DFT results

With DFT-r2SCAN, we obtain for CaTi(BO3)2 (R-3) a lattice thermal conductivity along a at 300 K by the Boltzmann equation in r2SCAN of 10.31 W/(m K), a lattice thermal conductivity along b at 300 K by the Boltzmann equation in r2SCAN of 10.31 W/(m K), a lattice thermal conductivity along c at 300 K by the Boltzmann equation in r2SCAN of 6.15 W/(m K), a free path beyond which half of the heat is carried at 300 K by the Boltzmann equation in r2SCAN of 22.5 nm, a mean lattice thermal conductivity with one isotope of each element at 300 K by the Boltzmann equation in r2SCAN of 9.05 W/(m K) and a share of the heat-carrying phonons' scattering that is by four-phonon collisions at 300 K by the Boltzmann equation in r2SCAN of 5.0 %.
Calculations on hexagonal AlZr3N2 (P6_3/mmc) with DFT-r2SCAN yield a net magnetic moment of 0.00 μB per atom.
With DFT-r2SCAN, we obtain for Au4Tl2Sb (P-1) a computed band gap of 0.00 eV.
With DFT-PBEsol, we obtain for tetragonal Zr4TaC4 (I4/m) a volume of 13.7 Å³ per atom.
With r²SCAN+rVV10, we obtain for the (310) surface of Al2TeSe2 (I41md) a surface energy of 0.62 J/m².
Calculations on the (01-15) surface plane of rhombohedral ordered Hg0.5Zn0.5S (R3m) with r²SCAN+rVV10 (remark: may be polar) yield a surface energy of 0.57 J/m².
With DFT-r2SCAN, we obtain for Mg3Ag6In (P21/m) a spin polarisation of the current, negative for the minority spin of 0.00 %, a lowest plasma frequency of any direction of 6.24 eV, a highest plasma frequency of any direction of 7.35 eV, a resistivity times mean free path of 12.7 10⁻¹⁶ Ω m², a resistivity times mean free path, along the best axis of 10.8 10⁻¹⁶ Ω m² and a resistivity times mean free path, along the worst axis of 14.8 10⁻¹⁶ Ω m².
With r²SCANh, we obtain for BaTa2O6 (P-31m) a static dielectric constant of 14.9. Measurements on BaTa2O6 (phase not stated) find a static permittivity of 22 (film).
With Boltzmann equation in r²SCAN+rVV10, we obtain for orthorhombic ordered MgTe0.75Se0.25 (Pmm2) a share of the lattice thermal conductivity that is tunnelling between modes at 300 K by the Boltzmann equation in r2SCAN of 0.77 %, a ratio of the best direction's lattice thermal conductivity to the worst's at 300 K by the Boltzmann equation in r2SCAN of 1.16, a lattice thermal conductivity in its worst direction at 300 K by the Boltzmann equation in r2SCAN of 9.43 W/(m K), a mean width of the phonons, as a share of their frequency, at 300 K by the Boltzmann equation in r2SCAN of 0.82 % and a mean lattice thermal conductivity in r2SCAN with dispersion forces at 300 K of 9.95 W/(m K).
With DFT-r2SCAN, we obtain for orthorhombic La3Bi2Se (Immm) a spin polarisation of the current, negative for the minority spin of 0.00 %, a lowest plasma frequency of any direction of 2.88 eV, a highest plasma frequency of any direction of 3.30 eV, a resistivity times mean free path of 30.5 10⁻¹⁶ Ω m², a resistivity times mean free path, along the best axis of 27.5 10⁻¹⁶ Ω m² and a resistivity times mean free path, along the worst axis of 35.1 10⁻¹⁶ Ω m².
Calculations on orthorhombic ScTiGe4 (Amm2) with DFT-r2SCAN yield a product of λ and the phonons' mean square energy in r2SCAN, with any correction for spin-orbit coupling of 167 meV², a logarithmic mean energy of the phonons that couple in r2SCAN, with any correction for spin-orbit coupling of 19.8 meV and a depairing current density without defects of 0.00 MA/cm².
Calculations on rhombohedral CdSnO3 with G0W0@r²SCAN (with r²SCAN's spin-orbit coupling added) yield a computed least direct gap by G0W0 with spin-orbit coupling of 3.23 eV and a computed excess of the least direct gap over the band gap by G0W0 with spin-orbit coupling of 0.11 eV.
With DFT-r2SCAN, we obtain for tetragonal TlCuMnS2 (I-4m2) a volume of 20.6 Å³ per atom.
Calculations on trigonal GdTiSbO6 (P312) (temperature: 300) with Boltzmann equation in the hybrid HSE06 (remark: without scattering by spins) yield a mean lattice thermal conductivity at 300 K by the Boltzmann equation in HSE06 of 6.55 W/(m K), a lattice thermal conductivity in its worst direction at 300 K by the Boltzmann equation in HSE06 of 5.55 W/(m K) and a ratio of the best direction's lattice thermal conductivity to the worst's at 300 K by the Boltzmann equation in HSE06 of 1.27.
With DFT-r2SCAN, we obtain for trigonal Ba4Co2O9 (P-3m1) a volume of 14.8 Å³ per atom.
Calculations on monoclinic Ba3V4O13 (C2/c) with r²SCANh yield a volume of 16.8 Å³ per atom. Experimentally, it has a volume of 16.68 Å³/atom (diffraction).